DFT results

F12 S2 Si1 (R-3, rhombohedral) was studied in HSE06, where its calculated smallest valence-to-conduction band separation at the same k-point equals 7.44 eV. Within r²SCAN, a (021)-oriented surface of Al2 Ni1 Pt6 (Fmmm, orthorhombic) is found to have a surface energy σ of 1.9 J/m2. A (331)-oriented surface of Al1 Ni1 Si1 (F-43m, cubic) (spin-unpolarized) was studied in r²SCAN, where its surface energy σ equals 1.8 J/m2. Na1 S2 Sm1 (R-3m, rhombohedral) was studied in r2SCAN+rVV10, where its average volume per atom equals 23 Å³ per atom. A (31-1)-oriented surface of Al4 Be2 O11 Sc2 (C2/c, monoclinic) was studied in r²SCAN, where its surface energy σ equals 1.6 J/m2. C1 Mn5 Si3 (P6_3/mcm, hexagonal) was studied in r²SCAN, where its largest atomic magnetic moment equals 2.56 μ_B, its saturation magnetisation μ_0M_s equals 1.38 T, its spin polarization ratio at the Fermi energy (absolute value) equals 44 % and its min(E_non-FM) − E_FM equals 48 meV per magnetic atom. Within r²SCAN, Ru14 Sn9 Ta5 (I4/mmm, tetragonal) is found to have a ΔE_f of -0.2 eV per atom. TaV2Si (P42/mmc) was studied in r²SCAN, where its shear modulus μ equals 89 GPa and its E-modulus equals 232 GPa. Within r²SCAN, copper(II) pyrovanadate (Fdd2, orthorhombic) is found to have a ΔE_f of -1.9 eV per atom. Within r2SCAN+rVV10, half-Heusler hafnium nickel tin is found to have an average volume per atom of 19 Å³ per atom. Experiment gives it a volume of 18.76 Å³/atom (diffraction). Lu2YN3 (P-3m1) was studied in r²SCAN, where its calculated density equals 9.69 g/cm3, its decomposition energy (negative if stable) equals 8 meV atom⁻¹ and its cohesion energy equals 6.55 eV per atom. Within HSEsol, Au1 Ga1 Te4 Zn2 (I-42m, tetragonal) is found to have a calculated band gap E_g of 1.3 eV. Cd7PdCl12F6 (P312) was studied in HSE06+D3, where its net magnetization equals 0.0 μ_B/atom. Ir2 Nb3 Pt6 W1 (Pmm2, orthorhombic) was studied in PBEsol, where its shear modulus μ equals 131 GPa and its E-modulus equals 343 GPa. Within r²SCAN, gallium(III) arsenide (P4_2/mnm, tetragonal) is found to have a bulk modulus of 64 GPa. In experiments on GaAs (F-43m), the bulk modulus is 74.8 GPa (single crystal, 300 K, from single-crystal elastic constants). Within HSE06, periclase (magnesia) is found to have a calculated smallest valence-to-conduction band separation at the same k-point of 6.61 eV. As measured, MgO (Fm-3m) has a band gap of 7.8 eV (direct).